{"formula": "alpha-BeCl2", "sg": "Ibam", "xc": "PBE+D3(BJ)", "frequency of the lowest Γ-point optical mode (negative values denote imaginary frequencies) [cm⁻¹]": 71.59}
{"formula": "cobalt dinitride (CoN2)", "sg": "No. 164", "case": "on the lattice of CoO2", "xc": "vdW-DF-cx", "frequency of the lowest Γ-point optical mode (negative values denote imaginary frequencies) [cm⁻¹]": -318.3}
{"formula": "Li2 Na2 O1 Te1", "sg": "No. 160", "xc": "MACE-MPA-0 (machine-learned potential)", "frequency of the lowest Γ-point optical mode (negative values denote imaginary frequencies) [cm⁻¹]": -133.1}
{"formula": "HfNiSi2 (hafnium nickel silicide)", "sg": "No. 25", "xc": "PET-OMat-S (machine-learned potential)", "frequency of the lowest Γ-point optical mode (negative values denote imaginary frequencies) [cm⁻¹]": -48.32}
{"formula": "GaInPSb", "sg": "R3m", "xc": "PET-MAD-S 1.6 (machine-learned potential)", "frequency of the lowest Γ-point optical mode (negative values denote imaginary frequencies) [cm⁻¹]": 51.52}
{"formula": "barium metatitanate (BaTiO3)", "sg": "No. 38", "case": "-0.75% biaxial strain in the (010) plane", "xc": "DFT (PBEsol)", "frequency of the lowest Γ-point optical mode (negative values denote imaginary frequencies) [cm⁻¹]": 82.84, "direction-averaged optical dielectric constant": 6.203, "static refractive index n(0) averaged over directions": 2.491, "measured": "unstrained BaTiO3 (P4mm): electronic permittivity = 5.76 (square of refractive index); unstrained BaTiO3 (orthorhombic, Amm2): refractive index = 2.395 (at 589 nm, least principal value)"}
{"formula": "NaLiSbNbO6", "sg": "R3", "xc": "SevenNet-l3i5+D3(BJ) (machine-learned potential)", "frequency of the lowest Γ-point optical mode (negative values denote imaginary frequencies) [cm⁻¹]": 109.7}
{"formula": "2H-gold", "case": "+5.4% shear strain between [1-100] and [0001]", "xc": "MACE-MPA-0 (machine-learned potential)", "frequency of the lowest Γ-point optical mode (negative values denote imaginary frequencies) [cm⁻¹]": 34.64}
{"formula": "Heusler MnPd2Al", "sg": "No. 225", "xc": "PET-OMat-S (machine-learned potential)", "frequency of the lowest Γ-point optical mode (negative values denote imaginary frequencies) [cm⁻¹]": 112.7}
{"formula": "GaVC2 (gallium vanadium carbide)", "sg": "No. 160", "xc": "DFT (PBE)", "frequency of the lowest Γ-point optical mode (negative values denote imaginary frequencies) [cm⁻¹]": 154.5}
{"formula": "ordered Ge0.5Si0.5O2", "sg": "No. 65", "case": "-1% uniaxial strain along [100]", "xc": "DFT (PBE)", "frequency of the lowest Γ-point optical mode (negative values denote imaginary frequencies) [cm⁻¹]": 182.0, "direction-averaged optical dielectric constant": 3.932}
{"formula": "Hg2HfSe4 (mercury hafnium selenide)", "sg": "No. 82", "xc": "DFT (LDA)", "frequency of the lowest Γ-point optical mode (negative values denote imaginary frequencies) [cm⁻¹]": 29.00}
{"formula": "Sr3Nb2O8 (strontium niobium oxide)", "sg": "No. 166", "xc": "DFT (r2SCAN)", "frequency of the lowest Γ-point optical mode (negative values denote imaginary frequencies) [cm⁻¹]": -104.1}
{"formula": "LiSrGaP2 (lithium strontium gallium phosphide)", "sg": "No. 119", "case": "+2% uniaxial strain along [110], other dimensions held", "xc": "DFT (PBEsol)", "frequency of the lowest Γ-point optical mode (negative values denote imaginary frequencies) [cm⁻¹]": 69.98}
{"formula": "Au2BiGaO4 (gold bismuth gallium oxide)", "sg": "No. 164", "xc": "DFT (LDA)", "frequency of the lowest Γ-point optical mode (negative values denote imaginary frequencies) [cm⁻¹]": 30.47}
{"formula": "MnZnTe2 (manganese zinc telluride)", "sg": "No. 164", "xc": "optB88-vdW", "remark": "not the ground state", "frequency of the lowest Γ-point optical mode (negative values denote imaginary frequencies) [cm⁻¹]": 78.38}
{"formula": "In1 Sb1 Se1 Te2", "sg": "No. 8", "xc": "PET-OMat-S (machine-learned potential)", "frequency of the lowest Γ-point optical mode (negative values denote imaginary frequencies) [cm⁻¹]": 11.69}
{"formula": "Ba2AgSb (barium silver antimonide)", "sg": "No. 225", "case": "+3% biaxial strain in the (001) plane", "xc": "SevenNet-l3i5 (machine-learned potential)", "frequency of the lowest Γ-point optical mode (negative values denote imaginary frequencies) [cm⁻¹]": 49.80}
{"formula": "GeTe", "case": "sheet", "xc": "DFT (PBEsol)", "frequency of the lowest Γ-point optical mode (negative values denote imaginary frequencies) [cm⁻¹]": 59.03}
{"formula": "Li2 Nb1 O6 Sb1", "sg": "No. 148", "xc": "CHGNet 0.3.0 (machine-learned potential)", "frequency of the lowest Γ-point optical mode (negative values denote imaginary frequencies) [cm⁻¹]": 110.8}
{"formula": "Ca1 Cl1 F1", "sg": "No. 194", "case": "+2% biaxial strain in the (11-20) plane", "xc": "DFT (r2SCAN)", "frequency of the lowest Γ-point optical mode (negative values denote imaginary frequencies) [cm⁻¹]": 58.59, "direction-averaged optical dielectric constant": 2.768, "static refractive index n(0) averaged over directions": 1.664, "measured": "unstrained Ca1 Cl1 F1 (P4/nmm): refractive index = 1.635 (at 589 nm, along c)"}
{"formula": "intermetallic Pd3Fe", "sg": "No. 225", "xc": "MEAM (force field)", "frequency of the lowest Γ-point optical mode (negative values denote imaginary frequencies) [cm⁻¹]": -106.0}
{"formula": "SrPbTi2O6", "sg": "P4mm", "xc": "DFT (PBEsol)", "frequency of the lowest Γ-point optical mode (negative values denote imaginary frequencies) [cm⁻¹]": 19.13, "direction-averaged optical dielectric constant": 6.817, "static refractive index n(0) averaged over directions": 2.611, "birefringence Δn (ne − no)": -0.118, "measured": "Pb0.5Sr0.5TiO3 (alloy): refractive index = 2.27 (film, at 532 nm)"}
{"formula": "Cu1 Ga1 Se1 Te1", "sg": "No. 123", "xc": "DFT (PBE)", "remark": "doubtful", "frequency of the lowest Γ-point optical mode (negative values denote imaginary frequencies) [cm⁻¹]": -32.83}
{"formula": "Mg2 S3 Se1 Zn2", "sg": "No. 156", "case": "+0.8% biaxial strain in the (0001) plane", "xc": "DFT (PBEsol)", "frequency of the lowest Γ-point optical mode (negative values denote imaginary frequencies) [cm⁻¹]": 53.77, "direction-averaged optical dielectric constant": 5.283, "static refractive index n(0) averaged over directions": 2.299}
{"formula": "intermetallic Cu2NiSn", "sg": "No. 216", "xc": "DFT (PBE)", "frequency of the lowest Γ-point optical mode (negative values denote imaginary frequencies) [cm⁻¹]": 135.3}
{"formula": "intermetallic AlTaCo6", "sg": "No. 123", "xc": "EAM (force field)", "frequency of the lowest Γ-point optical mode (negative values denote imaginary frequencies) [cm⁻¹]": 116.7}
{"formula": "C1 Cd1 Ge1 S1", "sg": "No. 25", "xc": "DFT (PBEsol)", "frequency of the lowest Γ-point optical mode (negative values denote imaginary frequencies) [cm⁻¹]": 95.02}
{"formula": "hexagonal boron nitride", "case": "-1% uniaxial strain along [1-100]", "xc": "GFN1-xTB (tight binding)", "frequency of the lowest Γ-point optical mode (negative values denote imaginary frequencies) [cm⁻¹]": 18.10}
{"formula": "intermetallic Co3Cu3Sn2", "sg": "No. 38", "xc": "SevenNet-l3i5 (machine-learned potential)", "frequency of the lowest Γ-point optical mode (negative values denote imaginary frequencies) [cm⁻¹]": 74.05}
{"formula": "intermetallic IrRh", "sg": "No. 123", "case": "-0.75% biaxial strain in the (001) plane", "xc": "vdW-DF-cx", "frequency of the lowest Γ-point optical mode (negative values denote imaginary frequencies) [cm⁻¹]": 173.8}
{"formula": "SiGe7", "sg": "Amm2", "xc": "GFN1-xTB (tight binding)", "frequency of the lowest Γ-point optical mode (negative values denote imaginary frequencies) [cm⁻¹]": 48.39}